DFT results

| Compound | Space group | System | Method | Theoretical bandgap energy [eV] | experiment |
|---|---|---|---|---|---|
| ZrCuGeAs | P4/nmm | (100) surface, 9.2 Å film | DFT-HSE06 | 0.00 | - |
| In2MnHfTiS6 | C2 | - | PBEsol+DMFT | 0.55 | - |
| Sr₄SbAsBr₂ | I4̄m2, #119 | - | GLLB-SC | 2.75 | - |
| BaH2TeO2F4 | Pmn21 | (100) surface, 8.2 Å film | DFT-HSE06 | 6.35 | bulk BaH2TeO2F4 (Pmn21): optical gap = 5.9 eV |
| (110)-oriented ordered MgIn₀.₇₅Ga₀.₂₅ surface | P4/mmm, #123 | thickness t = 11.3 Å | DFT-HSE06 | 0.00 | - |
| TaTeSe₃ | Ama2, #40 | - | DFT-PBEsol | 0.00 | - |
| (112̄0)-oriented Mo₂Ru₄CuAl surface | R3̄m, #166 | thickness t = 8.5 Å | DFT-r2SCAN | 0.00 | - |
| Ti4C2PSe | P-6m2 | - | DFT-PBEsol | 0.00 | - |